formula & space group & case & theory & remark & result & experimental value \\
\hline
ordered Ta$_{0.5}$Nb$_{0.5}$Si & R$\bar{3}$m & - & r²SCAN & - & mass per unit volume 8.099 g cm⁻³; avg. NN distance r$_{NN}$ 2.565 angstrom; a 3.632 angstrom; length of lattice vector c 17.77 angstrom; mean Nb-site bond distance (CN = 6) 2.571 angstrom & - \\
TiGaF$_6$ & R$\bar{3}$ & - & OFR2 & - & mean atomic volume 12.1 Å3/atom & - \\
HfPdAg & I4mm & - & r²SCAN & - & mass per unit volume 12.43 g cm⁻³; avg. NN distance r$_{NN}$ 2.806 angstrom; a 3.463 angstrom; length of lattice vector c 8.752 angstrom; mean Hf-site bond distance (CN = 10) 2.859 angstrom & - \\
CO$_2$ & Pnma & starting from the orthorhombic Pnma phase & rVV10 & - & ΔH$_f$ -1.44 eV/atom & - \\
TiMo$_3$S$_2$Te$_6$ & P3m1 & external pressure of 4.5 GPa & rev-vdW-DF2 & - & average DOS within approximately ±0.4 eV of the Fermi level 0.398 states/eV per atom & - \\
Ti$_3$Co$_5$Al$_4$ & Pmm2 & ε$_{biax}$ = +1.5% in the (010) plane & PET-OMat-S (machine-learned potential) & - & strain energy E$_s$ 4.337 meV atom⁻¹; mean in-plane stress σ$_∥$ (positive = tensile) 3.397 GPa & - \\
HgMg3S3Te & R3m & - & GGA-PBEsol & - & calculated bandgap 0.19 eV & - \\
Y$_4$Sb$_3$Bi & Cmmm & - & DFT-LDA & - & average DOS within approximately ±0.2 eV of the Fermi level 0.142 states/eV per atom & - \\
Pd$_5$Au & P4/mmm & - & HSE & - & mean atomic volume 15.4 Å3/atom & - \\
TaTiCo4Al2 & P4/mmm & - & PBEsol+SOC & - & average DOS within approximately ±0.2 eV of the Fermi level 0.572 states/eV per atom; maximum local spin moment 0.762 μB; maximum absolute site-resolved orbital moment m$_{orb}$ 0.029 μB & - \\
C$_{16}$H$_{11}$IO & P1 & - & TM & doubtful & CBM effective mass 5.46 m_0 & - \\
LaY$_2$Lu$_3$O$_9$ & Cm & - & HSE & - & calculated lowest direct band-gap energy E$_{dir}$ 5.552 eV & - \\
Hf$_2$Zr$_2$Se$_7$Te & Cm & uniaxial [001] strain of +1% & HSE06+D3(BJ) & - & calculated bandgap 0.38 eV & - \\
Ta8Nb3 & C2/m & -3% biaxial strain in the (001) plane, other dimensions held & r²SCAN & - & average DOS within approximately ±0.4 eV of the Fermi level 1.225 states/eV per atom; strain energy E$_s$ 48.21 meV atom⁻¹; mean in-plane stress σ$_∥$ (positive = tensile) -15.00 GPa & - \\
MgTiS$_3$ & C2/c & - & MACE-MPA-0 (machine-learned potential) & without LO-TO splitting & highest Γ-point phonon frequency 432 cm-1 & - \\
SmRuGe & P4/nmm & - & N12 & doubtful: it includes the strain energy of another functional's geometry & ΔH$_f$ -0.62 eV/atom & - \\
CoPdPt$_6$Ge$_4$ & Pm & - & r²SCAN & - & average DOS within approximately ±0.4 eV of the Fermi level 0.316 states/eV per atom & - \\
tetragonal SrZrO3 & I4/mcm & at 3 GPa & PET-MAD-S 1.6 (machine-learned potential) & - & mean atomic volume 13.6 Å3/atom & SrZrO3 (Pnma) at ambient pressure: volume = 13.79 Å³/atom (diffraction) \\
NiAs-type CrS & - & fixed TiS cell & SevenNet-0 (machine-learned potential) & - & elastic stiffness c44 11.60 GPa; polycrystalline Poisson's ratio ν (Hill average) -0.167; longitudinal sound velocity v$_l$ (polycrystalline) 2.450 km s⁻¹; transverse sound velocity v$_t$ of the polycrystalline aggregate 1.852 km s⁻¹; Debye temperature (elastic) 240.2 K & - \\
9R perovskite BaSiO$_3$ & - & - & rigid-ion Morse (force field) & - & bulk modulus K 140 GPa & - \\
V4Mo3Ru2 & P-3m1 & at 2 GPa & HSE & - & average DOS within approximately ±0.2 eV of the Fermi level 0.433 states/eV per atom & - \\
TlAuSe & Cmcm & - & BEEF-vdW & - & mean atomic volume 32.5 Å3/atom & - \\
HfZr$_3$Se$_6$Te$_2$ & P3m1 & external pressure of 4.5 GPa & N12-SX & - & calculated bandgap 0.00 eV & - \\
K$_4$Ag$_3$AuZr$_2$S$_8$ & C2 & uniaxial [001] strain of +1.6% & HSE & - & calculated bandgap 2.61 eV & - \\
Co$_2$Ag$_3$Cu$_3$ & Amm2 & - & MACE-MPA-0 (machine-learned potential) & without LO-TO splitting & highest Γ-point phonon frequency 211 cm-1 & - \\
CsMg2Pb2As3 & Pmmm & - & GGA-PBEsol & - & ΔH$_f$ -0.27 eV/atom & - \\
NbVI$_6$ & P$\bar{3}$1m & - & r2SCAN+D3(BJ) & - & net spin moment 0.25 μB per atom & - \\
Cs$_2$LiYI$_6$ & Fm$\bar{3}$m & - & MS-PBEl & doubtful & hole effective mass m$_h$* harmonically averaged over directions 1.100 m_0 & - \\
Pd$_3$Zn$_2$In & P4/mmm & uniaxial [100] strain of -1.2% & GGA-PBEsol & - & mean atomic volume 14.9 Å3/atom & - \\
CoPd$_3$ & Pmmn & AFM ↑↑↓↓ & GGA-PBEsol & - & avg. NN distance r$_{NN}$ 2.656 angstrom & - \\
Mg3MoN3 & Cmcm & +0.8% biaxial strain in the (001) plane & r²SCAN & - & longest Mg–neighbour distance in the first coordination sphere 2.293 angstrom; strain along the (001) plane normal -0.629 % & - \\
Ca$_6$Mg$_2$CN & P4/mmm & external pressure of 2 GPa & GGA-PBEsol & - & mean atomic volume 24.3 Å3/atom & - \\